First-principles data

DFT-PBEsol gives the nickel zirconium tin oxide Ni2ZrSnO6 (R3) (magnetic ordering: ferromagnetic) a volume of 11 Å³ per atom.

MS-B86bl gives Y3IrCuNiAl3 (P-6) a calculated band gap of 0.0 eV.

DFT-r2SCAN predicts that ZrIr2SiGe (I4mm) has a density of 11.91 g/cm³, a mean distance to the nearest neighbour of 2.497 Å, a lattice constant a of 4.004 Å, a lattice constant c of 30.08 Å and a mean distance from the Ir site to its 4 nearest neighbours of 2.410 Å.

DFT-PBEsol gives BaLaFeSnO6 (Pc) (treated as non-magnetic) an energy relative to the ferromagnetic start of 871.3 meV per Fe atom.

PBEsol+DMFT predicts that VCo2Pb intermetallic (I4/mmm) (lattice parameters set to VCo2Ge values) has a largest lasting moment of a d shell in the paramagnet of 0.452 μB, a largest instantaneous moment of a d shell of 1.857 μB and a mass enhancement of the quasiparticles of 1.647.

revTPSS gives nickeline (NiAs) (P6_3/mmc) a volume of 14 Å³ per atom. Experimentally, NiAs (P63/mmc) has a volume of 14.07 Å³/atom (diffraction).

r2SCAN+D3(BJ) gives Cu2TeI6 (R-3) a hole mass (harmonic mean over directions) of 0.740 m_e, a shear modulus (Hill average) of 8.06 GPa, a Young's modulus (Hill average) of 20.69 GPa, an elastic constant C11 of 35.49 GPa and an elastic constant C12 of 12.45 GPa.

DFT-r2SCAN predicts that TiIn7 intermetallic (Fm-3m) has a calculated band gap of 0.0 eV.

DFT-r2SCAN predicts that the titanium vanadium chromium nitride TiVCr2N4 (Pmm2) (under an applied pressure of 4.5 GPa) has a refractive index at 589 nm of 2.337 and a refractive index at 193 nm of 2.203.

DFT-r2SCAN predicts that γ-TaNO ((100) plane strained biaxially by +0.8%) has a volume of 14 Å³ per atom. When unstrained TaNO (C2/m) is measured, the volume is 13.51 Å³/atom (diffraction).

PET-OMat-S (machine-learned potential) gives the manganese tantalum selenide MnTa2Se4 (C2/m) a formation energy of -0.7 eV per atom.

MACE-MPA-0 (machine-learned potential) predicts that InGaB4 (Immm) (remark: doubtful: it relaxed to a cell whose proportions differ from the given one's by over 8%) has a formation energy of 0.5 eV per atom.

SevenNet-0+D3(BJ) (machine-learned potential) predicts that InBiSb2S3Te3 (Pm) has a volume of 28 Å³ per atom.

PET-OMat-S (machine-learned potential) predicts that the ytterbium scandium rhodium telluride YbScRh2Te2 (P-4m2) has a volume of 22 Å³ per atom.

DFT-PBEsol predicts that the bismuth selenide Bi4Se3 (C2/m) has a mean distance from the Bi site to its first shell of neighbours of 2.984 Å.

DFT-r2SCAN predicts that Cs2NiRhS4 (P2/c) (-1% uniaxial strain along [010]) has a volume of 22 Å³ per atom.